CdS2Zn (P-4m2) (at the lattice parameters of CdZnSe2) was studied in GW (G0W0 from PBE), where its calculated lowest direct bandgap equals 1.856 eV.

Al4SSe3 (P3m1) ((0001) biaxial strain, ε_∥ = +1.6%, ε_⊥ = 0) was studied in HSE06@PBE, where its calculated lowest direct bandgap equals 2.712 eV.

GeO2 (Pa-3) (at 3 GPa) was studied in PBE0@PBE, where its calculated lowest direct bandgap equals 3.626 eV. Experiment gives GeO2 (rutile, P42/mnm) at ambient pressure a band gap of 4.68 eV.

TlAu3S2 (C2/m) (on the lattice of KAu3S2) was studied in HSE06@PBE, where its calculated lowest direct bandgap equals 1.656 eV.

InGa2AlP4 (Pm) (+2% uniaxial strain along [001]) was studied in HSE06@PBE, where its calculated lowest direct bandgap equals 1.893 eV.

Within GW (G0W0 from PBE), YScIn2N4 (Pmm2) is found to have a calculated lowest direct bandgap of 2.044 eV.

Within PBE0@PBE, Ag2Se (Pn-3m) (0.5 GPa) is found to have a calculated lowest direct bandgap of 3.363 eV. Experiment gives Ag2Se (P212121) at ambient pressure a band gap of 0.2 eV (polycrystal).

Within HSE06@PBE, ClO3Rb (R3m) is found to have a calculated lowest direct bandgap of 7.051 eV.

Within HSE06@PBE, CsYCdSe3 (Cmcm) (-1% biaxial strain in the (010) plane) is found to have a calculated lowest direct bandgap of 2.934 eV. In the lab, CsYCdSe3 (Cmcm) shows an optical gap of 2.54 eV (for light along the 11.1 Å axis, at an unstated temperature, by optical absorption, on a single crystal).

GeN4Si2 (Cc) ((001) plane strained biaxially by -2%) was studied in DFT (PBE), where its calculated lowest direct bandgap equals 3.504 eV.

Within HSEsol, a two-dimensional crystal of CdF2 (ε_xx = +3.2%, other strain components zero, x ∥ shortest lattice vector) is found to have a calculated lowest direct bandgap of 5.771 eV.

zinc-blende SZn (F-43m) (uniaxial ε_[110] = -2.4%, ε_⊥ = 0) was studied in HSE06@PBE, where its calculated lowest direct bandgap equals 3.159 eV. In the lab, unstrained SZn (sphalerite, F-43m) shows a band gap of 3.67 eV.

Mo2S3Se (P2_1/m) was studied in GFN1-xTB (tight binding) (remark: doubtful: it relaxed to a cell whose proportions differ from the given one's by over 8%), where its calculated lowest direct bandgap equals 1.290 eV.

Al2AsSb (R3m) was studied in PBEsol+D3(BJ), where its calculated lowest direct bandgap equals 0.588 eV.

Within DFT (PBEsol), Sc2Se2Te2Zn (C2) (at the lattice parameters of ZnAl2Se2Te2) is found to have a calculated lowest direct bandgap of 1.222 eV.

Cd2MgO4Sn (Amm2) (uniaxial ε_[010] = +2%, ε_⊥ = 0) was studied in HSE06@PBE, where its calculated lowest direct bandgap equals 1.300 eV.